Simulation summary

1. Fe₃Co₂Ni (#123): DFT-r2SCAN (remark: doubtful: it includes the strain energy of another functional's geometry) formation energy -0.1 eV per atom
2. La2O3 (P-3m1), -2.4% biaxial strain in the (10-10) plane: PET-MAD-S 1.6 (machine-learned potential) energy relative to the unstrained cell 6.525 meV/atom, mean in-plane stress, positive in tension -2.872 GPa
3. monoclinic Na₂CO₃: GLLB-SC electron effective mass 0.67 electron masses
4. Cd4P6ICl (C2): DFT-r2SCAN lattice constant a 8.196 Å, lattice constant b 9.231 Å, lattice constant c 7.572 Å, density 4.696 g/cm³, mean distance to the nearest neighbour 2.432 Å, β of the conventional cell 99.95 °
5. ZnSnO₂ (#99): DFT (LDA) (remark: doubtful) hole mass (harmonic mean over directions) 1.042 m_e
6. Pb₂SnHgTe₄ (#123): PET-MAD-S 1.6 (machine-learned potential) shear modulus (Hill average) 17.35 GPa, Young's modulus (Hill average) 45.25 GPa, elastic constant C11 66.28 GPa, elastic constant C12 39.65 GPa, elastic constant C13 18.12 GPa, elastic constant C33 65.34 GPa
7. TiNbN₂ (#12): DFT-PBEsol lattice constant a 13.23 Å, lattice constant b 3.023 Å, lattice constant c 6.104 Å, density 7.072 g/cm³, mean distance to the nearest neighbour 2.109 Å, β of the conventional cell 103.2 °
8. ordered In₀.₅Al₀.₅P₀.₂₅As₀.₇₅ (#8): DFT-PBEsol lattice constant a 13.67 Å, lattice constant b 4.111 Å, lattice constant c 7.134 Å, density 4.536 g/cm³, mean distance to the nearest neighbour 2.467 Å, β of the conventional cell 100.1 °
9. ZnSiN₂ (#160): DFT-r2SCAN electron effective mass 0.24 electron masses
10. alpha-quartz GeO₂: rigid-ion Morse (force field) volume 17 Å³ per atom; vs lab value: volume 13.54 Å³/atom (298 K, diffraction)
11. ordered MoS₀.₇₅Se₁.₂₅ (#156), P3m1 ordering, 30% unlike pairs: GFN1-xTB (tight binding) (remark: doubtful: it relaxed to a cell whose proportions differ from the given one's by over 8%) energy relative to the P3m1 order with 15% unlike pairs -9.745 meV/atom
12. HfSiO4 (C2), at 4 GPa: PET-MAD-S 1.6 (machine-learned potential) volume 14 Å³ per atom; vs lab value: HfSiO4 (I41/amd) at ambient pressure: volume 10.73 Å³/atom (diffraction)
13. InAsF₄ (#65): PET-MAD-S 1.6 (machine-learned potential) volume 18 Å³ per atom
14. HfSi₅N₈ (#82): GFN1-xTB (tight binding) bulk modulus 189 GPa
15. Pb₂SnTiO₆ (#99): DFT (LDA) volume 13 Å³ per atom
16. Na2LiS3 (Amm2), -1% biaxial strain in the (001) plane: DFT-PBE electron effective mass 0.33 electron masses
17. NaTi2CP (P4mm): DFT-PBEsol lattice constant a 4.011 Å, lattice constant c 5.816 Å, density 2.870 g/cm³, mean distance to the nearest neighbour 2.232 Å
18. ordered In₀.₂₅Ga₀.₇₅S (#156): PET-MAD-S 1.6+D3(BJ) (machine-learned potential) formation energy -0.8 eV per atom
19. SnSi11 (R3): DFT-PBEsol (remark: doubtful: it includes the strain energy of another functional's geometry) formation energy 0.1 eV per atom
20. Mn₃Ga (#6): DFT-PBE magnetic moment 0.0 μB per atom; vs lab value: Mn3Ga (D0_22, I4/mmm): saturation moment per atom 0.1 μB
21. Mo₃HfS₈ (#187): GFN1-xTB (tight binding) (remark: doubtful: it relaxed to a cell whose proportions differ from the given one's by over 8%) volume 19 Å³ per atom
22. ordered PbSe₀.₅Te₀.₅ (#115): PET-OMat-S (machine-learned potential) (remark: without LO-TO splitting) highest zone-center phonon 117 cm⁻¹
23. Ba₂CrSi₂O₈ (#32): PBE+U lattice constant a 8.448 Å, lattice constant b 8.685 Å, lattice constant c 5.295 Å
24. TaW (#221): WC (remark: doubtful: it includes the strain energy of another functional's geometry) energy relative to the Cmmm structure -34.91 meV/atom
25. ordered W₀.₇₅Mo₀.₂₅S₀.₅Se₁.₅ (#156), uniaxial strain ε = +1.2% along [112̄0]: GFN1-xTB (tight binding) volume 19 Å³ per atom
26. rutile NiF2 (P42/mnm): DFT-PBEsol density 4.929 g/cm³, mean distance to the nearest neighbour 1.981 Å, lattice constant a 4.629 Å, lattice constant c 3.040 Å, mean distance from the Ni site to its 6 nearest neighbours 1.990 Å; vs lab value: density 4.72 g/cm³ (pycnometry in benzene), a = 4.651, c = 3.084 Å (tetragonal)
27. ordered Ga₀.₆Al₀.₄As₀.₈P₀.₂ (#160): GFN1-xTB (tight binding) (remark: without LO-TO splitting) highest zone-center phonon 395 cm⁻¹
28. Cd2TiSnO6 (R3): GLLB-SC hole mass (harmonic mean over directions) 1.534 m_e
29. Sr₂NbZrO₆ (#123): MACE-MPA-0 (machine-learned potential) volume 14 Å³ per atom
30. CuZr (#8), biaxially strained by +1% in the (001) plane, cell otherwise fixed: DFT-PBEsol density of states within about 0.2 eV of the Fermi level 1.016 states/eV per atom
31. Ni₃IrGe₂Si₂ (#107), uniaxial strain ε = -3% along [110]: DFT-PBE mean transverse strain 1.369 %
32. Al₃Ge₂ (#127): DFT-PBE (remark: doubtful: it relaxed to a cell whose proportions differ from the given one's by over 8%) density of states within about 0.2 eV of the Fermi level 0.392 states/eV per atom